Simulation summary

Calculations on N at the O position (4-fold site) in Ba2Sc2O5 [Cm] (1 in every 20 substituted) with GGA-PBEsol yield a substitution energy of 5.41 eV.
Calculations on Ta at the Hf position in Hf2TiNbSi8 [C222] (1 in every 8 substituted) with AM05 yield a density of states within about 0.4 eV of the Fermi level of 0.265 states/eV per atom.
With PBEsol+SOC, we obtain for As at the O position (5-fold site) in paraelectric BaAl2O4 (12.5% As doping) a net spin moment of the cell of 0.997 μB, a largest spin moment on one atom of 0.350 μB and a largest orbital moment on one atom, in size of 0.046 μB.
With HSE, we obtain for W at the Ti position in TiNb2Pt [P42/mmc] (1 in every 8 substituted) a density of states within about 0.4 eV of the Fermi level of 0.618 states/eV per atom.
With HSE, we obtain for Ta2CrSe6 [C2/m] a magnetic moment of 0.29 μB per atom.
With r²SCAN, we obtain for InBPSb [P3m1] an elastic constant C44 of 36.32 GPa, a Poisson's ratio (Hill average) of 0.233, a longitudinal speed of sound in a polycrystal of 5.217 km/s, a transverse speed of sound in a polycrystal of 3.079 km/s and an elastic Debye temperature of 363.3 K.
With GGA-PBEsol, we obtain for Sc3Fe8Ga [R3m] a formation energy of -0.27 eV per atom.
With GGA-PBEsol, we obtain for Hf4NbCN4 [R3m] (remark: doubtful: it relaxed to a cell whose proportions differ from the given one's by over 8%) a density of states within about 0.4 eV of the Fermi level of 0.320 states/eV per atom.
Calculations on a neutral Zn vacancy in Zn4SSe3 [P-43m] (32 atoms per supercell) with r2SCAN+D4 (remark: doubtful: the moment doesn't fit the electron count, so bands are partly filled on this k-mesh) yield a net spin moment of the cell of 0.889 μB and a largest spin moment on one atom of 0.130 μB.
Calculations on a neutral O vacancy (site 4 of 5) in Sr2LaMn2O7 [I4mm] (48 atoms per supercell) with r²SCAN yield a mean outward shift of the defect site's first shell of neighbours of 0.014 Å and a largest shift of a host atom of 0.249 Å.
With HSE, we obtain for a neutral Nb vacancy (4-fold site) in Nb3Ge2 [P4/mbm] (30-atom host supercell, Ge-rich regime) (remark: doubtful: it includes the strain energy of another functional's geometry) a formation energy of 1.25 eV.
With GGA-PBEsol, we obtain for Ta3MoAs3P [Cm] a computed band gap of 0.00 eV.
With HISS, we obtain for YSc3Ni4 [R-3m] a density of states within about 0.4 eV of the Fermi level of 0.477 states/eV per atom.
Calculations on a neutral O interstitial in HfNb2B4 [Immm] (35-atom cell, from the pure elements) with GGA-PBEsol yield a formation energy of -0.02 eV.
With MS-B86bl, we obtain for Pt7Pd [Fm-3m] a density of states within about 0.4 eV of the Fermi level of 1.519 states/eV per atom.
With HSE12, we obtain for a (110)-oriented surface of GeTe2 [I-42d] (8.3 Å thick) an electron affinity of 3.99 eV.
With MACE-MPA-0 (machine-learned potential), we obtain for La2Y6AgAu3 [I4mm] a formation energy of -0.48 eV per atom.
Calculations on TiBi [P213] with MS2 (remark: doubtful: it includes the strain energy of another functional's geometry) yield a formation energy of -0.22 eV per atom.
Calculations on a (100)-oriented surface of Na5HCl4 [I4/mmm] (7.8 Å thick) with PBEsol+D3(BJ) yield an ionization energy of 5.22 eV.
Calculations on MgYPd [Pnma] with GGA-PBEsol yield a bulk modulus of 77 GPa.
With r²SCAN, we obtain for YFeSi [P4/nmm] a density of states within about 0.4 eV of the Fermi level of 0.773 states/eV per atom.
Calculations on Ti2RuSi2 [P4/mbm] with PET-MAD-S 1.6 (machine-learned potential) yield a lowest optical phonon at the zone centre (negative if imaginary) of 93.99 cm⁻¹.
Calculations on Ge4C [C2/m] with PET-OMat-S (machine-learned potential) (remark: without LO-TO splitting) yield a highest zone-center phonon of 621 cm⁻¹.
Calculations on Nb at the Ti position (site 1 of 2) in Ti3Sn [I4/mmm] (1 in every 27 substituted) with HSE yield a substitution energy of 0.40 eV.
Calculations on a (001) slab of LaIrGe2 (≈9-Å-thick layer) with BLYP yield a computed band gap of 0.00 eV.
Calculations on a (110)-oriented surface of V5Cr4Zn [P4/mmm] (6.2 Å thick) with r²SCAN yield a mean distance to the nearest neighbour of 2.434 Å, a distance between the film's outermost nuclei of 4.143 Å and a shortest distance between two atoms of 2.367 Å.
With r²SCAN, we obtain for O at the N position (site 3 of 4) in Ta3W3C2N4 [P3m1] (1 in every 16 substituted) a density of states within about 0.4 eV of the Fermi level of 0.229 states/eV per atom.
With HSE12, we obtain for a (010)-oriented surface of IrSb2 [P21/c] (6.6 Å thick) a computed smallest direct gap of 0.980 eV.
With r²SCAN, we obtain for Pb at the Ga position in Y3GaS6 [Cmc21] (1 in every 4 substituted) a net spin moment of the cell of 1 μB and a largest spin moment on one atom of 0.260 μB.
Calculations on Re substituting for Nb in NbS [P3m1] (1 in 18) with r²SCAN yield a lattice constant a of 3.293 Å, a lattice constant c of 3.321 Å, a mean distance from the doped site to its 6 nearest neighbours of 2.548 Å and a change in volume per atom of -0.168 %.
With HSE, we obtain for scheelite LaNbO4 a computed widest gap near the Fermi level of 5.887 eV and a computed gap between filled and empty levels of 5.887 eV. Measurements on LaNbO4 (monoclinic fergusonite, C2/c) find a band gap of 4.35 eV (powder, UV-vis diffuse reflectance).
Calculations on a neutral In vacancy (14-fold site) in CaPd6In6 [C2/m] (26-atom cell, from the pure elements) with HSE (remark: doubtful: it includes the strain energy of another functional's geometry) yield a formation energy of 1.86 eV.